With r2SCAN meta-GGA, we obtain for Bi4Si9O24 (space group P-6) an atomic volume of 13.8 Å³/atom.
Calculations on Co2UO6 (space group P-31m) with DD-r²SCANH with spin-orbit coupling yield a lowest direct band-to-band transition energy minus band gap in DD-r2SCANH of 0.03 eV.
Calculations on Rb2NaAs (space group Cmcm) (element: Na) with PBEsol, harmonic yield a Na RMS thermal displacement per Cartesian direction at 298 K from PBEsol of 0.209 Å.
With HSE06 hybrid DFT, we obtain for KNaTiO3 (space group C2/c) an atomic volume of 14.4 Å³/atom.
Calculations on BaNbO2N (space group Pmc2_1) with r2SCAN meta-GGA yield an atomic volume of 14.4 Å³/atom.
With r²SCAN+rVV10, we obtain for Cu4SeCl4 (space group I-4) (remark: the magnetic order is undecided) a magnetization M of 0.14 μ_B/atom.
Calculations on La2CdSnO6 (space group P2_1/c) with HSE06 hybrid DFT yield a computed VBM–CBM gap of 4.20 eV.
Calculations on Pa2GaSb3 (space group P-4m2) with phonons alone in PBEsol, at 300 K yield an electronic mean free path ℓ at T = 300 K of 8.9 nm.
With r2SCAN meta-GGA, we obtain for AgZn (space group P4/mmm) an atomic volume of 15.5 Å³/atom. When AgZn (Pm-3m) is measured, the volume is 15.72 Å³/atom (diffraction).
With GGA-PBEsol, we obtain for La2YbTh (space group P4/mmm) an Allen–Dynes logarithmic average frequency of 7.3 meV, a λ_L (clean limit) of 63 nm, an intrinsic coherence length ξ_0 of 76 nm, a relative spread of the superconducting gap Δ_k across the Fermi surface of 36 %, a product λ⟨ω²⟩ of EPC constant and mean square phonon frequency of 54 meV² and a B_c(0 K) of 50 mT.
With r2SCAN meta-GGA, we obtain for ScTaTcIr (space group Pmma) a mass density of 13.18 g/cm³, a cohesive energy of 7.13 eV/atom and an electronic density of states at the Fermi level N(E_F) of 0.241 per eV per atom.
Calculations on GaAl3O6 (space group Pna2_1) with r2SCAN meta-GGA yield a static dielectric constant of 12.5.
Calculations on Ti4As3 (space group I-43d) with PBEsol, quasi-harmonic to first order yield an orientationally averaged linear TEC α at T = 300 K (GGA-PBEsol) of 10.3 ppm/K, an average linear thermal expansion coefficient from 300 to 1000 K calculated with PBEsol of 11.2 ppm/K, an average Grüneisen parameter at 300 K (PBEsol) of 1.77 and a thermal pressure coefficient αK_T at 300 K (PBEsol) of 4.40 MPa/K.
With HSE06 hybrid DFT, we obtain for tetragonal AgTmTe2 (remark: 4f levels left out) a computed E_g^dir of 1.43 eV.
With r2SCAN meta-GGA, we obtain for Sr2SbBr (space group R-3m) an atomic volume of 37.0 Å³/atom.
Calculations on Ti3ZnO (space group Pm-3m) with r2SCAN meta-GGA yield a mass density of 5.47 g/cm³, a cohesive energy of 4.91 eV/atom and an electronic density of states at the Fermi level N(E_F) of 0.406 per eV per atom.
With r2SCAN meta-GGA, we obtain for LiICl6 (space group R-3) a mass density of 2.83 g/cm³, a signed distance to the hull of all other phases (positive above) of 58 meV/atom and a cohesive energy of 1.96 eV/atom.
Calculations on γ-GeSe with r²SCAN+rVV10 yield a magnetization M of 0.00 μ_B/atom.
Calculations on CsTeF5 (space group P1) with r2SCAN meta-GGA yield an ω_max(Γ) without LO-TO splitting of 609 cm⁻¹, a frequency of the most intense Raman mode in the 120–400 cm⁻¹ range of 241 cm⁻¹, an absolute Raman efficiency of the dominant line in the 120–400 cm⁻¹ window of 10.3 10⁻⁹ per cm and steradian, a total Raman efficiency S_tot in the 120–400 cm⁻¹ window without LO lines of 28.0 10⁻⁹ per cm and steradian and an integrated intensity of the strongest Raman peak between 120 and 400 cm⁻¹ relative to the whole spectrum of 8 %.
Calculations on alpha-TeO2 (space group P4_12_12) with HSE06 hybrid DFT yield a computed VBM–CBM gap of 4.15 eV. Experimentally, TeO2 (P41212) has an optical gap of 3.75 eV (α).
With r²SCAN+D4, we obtain for ThTe2Br2 (space group C2/m) a mass density of 5.98 g/cm³ and a signed distance to the hull of all other phases (positive above) of 9 meV/atom.
With HSE06 hybrid DFT, we obtain for BaThP2 (space group R-3m) a computed E_g^dir of 0.99 eV and a mass density of 6.03 g/cm³.
Calculations on RhPdH4 (space group P4/mmm) with r2SCAN meta-GGA yield an atomic volume of 7.0 Å³/atom.
Calculations on Ca3Sc2Ge3O12 garnet with r2SCAN meta-GGA yield a high-frequency dielectric constant of 3.54, a min ω_opt(Γ) of 105 cm⁻¹, a highest Γ-point phonon frequency including LO–TO splitting of 826 cm⁻¹ and a mean polar phonon frequency of 248 cm⁻¹.